MgHgZnTe3 [Pm] by GGA-PBEsol → energy relative to the P3m1 ordering with 33% unlike pairs 1.175 meV/atom
PtAl2 [P-3m1] by revPBE → volume per atom 15.9 A^3/atom; vs measured: PtAl2 (Fm-3m): volume 17.20 Å³/atom (diffraction)
WCr3N4 [P-6m2] by MACE-MPA-0 (machine-learned potential) → second-order elastic constant C44 119.6 GPa, ν_H 0.295, longitudinal wave velocity of the polycrystalline aggregate 7.013 km s⁻¹, polycrystalline transverse sound velocity 3.780 km s⁻¹, Debye temperature from elastic constants 607.3 K
LuTaO4 [P-4m2], pressurized to 4 GPa by AM05 → calculated lowest direct bandgap 2.535 eV
CuBiBr4 [Cmmm] by HSE → calculated lowest direct bandgap 1.843 eV
rock-salt BN by PW91 → calculated band-gap energy 1.25 eV; vs measured: BN (phase not stated): band gap 6.4 eV (300 K, indirect)
Ga3AlN4 [P3m1], pressurized to 10 GPa by GW (G₀W₀@PBE) → calculated lowest direct bandgap 4.010 eV; vs measured: Ga3AlN4 (alloy, P63mc): band gap 3.95 eV (film, 106 nm, 300 K, spectroscopic ellipsometry)
beta-GaS, ε_biax = +4.5% in the (0001) plane by PET-OMAD-S+D3(BJ) (machine-learned potential) (remark: without LO-TO splitting) → highest optical phonon frequency at Γ 337 cm^-1; vs measured: unstrained GaS (hexagonal layered, P63/mmc): highest zone-centre phonon 360 cm⁻¹ (300 K, Raman spectroscopy)
HgSTe4 [Pmmn] by GGA-PBE (remark: doubtful) → DOS near E_F (about ±0.4 eV) 0.593 states/eV per atom
Al3InN4 [Pm-3m], -1% uniaxial deformation along [110] by LDA → strain energy per atom 1.405 meV/atom, uniaxial normal stress (compression negative) -4.647 GPa
Li2S [Fm-3m], fixed Li2Se cell by PBE+D4 → calculated lowest direct bandgap 3.632 eV
Ni5Au3 [I4/mmm], ε_biax = -1% in the (110) plane by GGA-PBE → volume per atom 13.5 A^3/atom